{"compound": "SbNbO4", "space_group": "Cmc21", "system": "(001)-plane biaxial strain: +1.6%", "experimental value": "unstrained SbNbO4 (Pna21): volume 13.47 Å³/atom (diffraction)", "method": "r²SCAN", "atomic volume [Å³/atom]": 14}
{"compound": "Ca2CdIBr5", "space_group": "Cm", "method": "PET-OMAD-S+D3(BJ) (machine-learned potential)", "atomic volume [Å³/atom]": 30}
{"compound": "W2AuPd3", "space_group": "Pmm2", "method": "MS-PBEl", "atomic volume [Å³/atom]": 15}
{"compound": "ordered Cd0.2Mg0.6Zn0.2S0.4Te0.6", "space_group": "Cm", "system": "(001)-plane biaxial strain: -2.4%", "method": "MACE-MPA-0 (machine-learned potential)", "atomic volume [Å³/atom]": 29}
{"compound": "SrNiF6", "space_group": "R-3m", "experimental value": "volume 12.02 Å³/atom (diffraction)", "method": "r²SCAN", "atomic volume [Å³/atom]": 12}
{"compound": "AlIrZn2", "space_group": "I-4m2", "method": "r²SCAN", "atomic volume [Å³/atom]": 14}
{"compound": "Ag2SiSe3", "space_group": "C2/c", "method": "PBEsol", "atomic volume [Å³/atom]": 24}
{"compound": "Zr2RhHg", "space_group": "P4/mmm", "method": "HSE06", "remark": "doubtful: it relaxed to a cell whose proportions differ from the given one's by over 8%", "atomic volume [Å³/atom]": 19}
{"compound": "La3Bi6SbAs2", "space_group": "C2/m", "system": "-0.5% biaxial strain in the (010) plane", "method": "PET-OMat-S (machine-learned potential)", "remark": "doubtful: it relaxed to a cell whose proportions differ from the given one's by over 8%", "atomic volume [Å³/atom]": 30}
{"compound": "HfFeIrTl", "space_group": "F-43m", "method": "HISS", "atomic volume [Å³/atom]": 16}
{"compound": "R-Nb2O5", "system": "-2% uniaxial strain parallel to [001]", "experimental value": "unstrained Nb2O5 (C2/m): volume 14.64 Å³/atom (diffraction)", "method": "PBEsol", "atomic volume [Å³/atom]": 14}
{"compound": "zinc-blende InN", "system": "(110)-plane biaxial strain: -4.5%", "experimental value": "unstrained InN (P63mc): volume 15.39 Å³/atom (diffraction)", "method": "GFN1-xTB (tight binding)", "atomic volume [Å³/atom]": 17}
{"compound": "Li2CdSnSe2Te2", "space_group": "C2", "method": "LDA", "atomic volume [Å³/atom]": 28}
{"compound": "CuPtB2", "space_group": "I-4m2", "system": "under 4.5 GPa", "method": "HISS+SOC", "atomic volume [Å³/atom]": 12}
{"compound": "Al3B2As5", "space_group": "R3m", "system": "(10-10)-plane biaxial strain: +1.2%", "method": "MS0", "atomic volume [Å³/atom]": 20}
{"compound": "ordered In0.75Al0.25As0.5Sb0.5", "space_group": "P3m1", "system": "under 6 GPa", "method": "rev-vdW-DF2", "atomic volume [Å³/atom]": 28}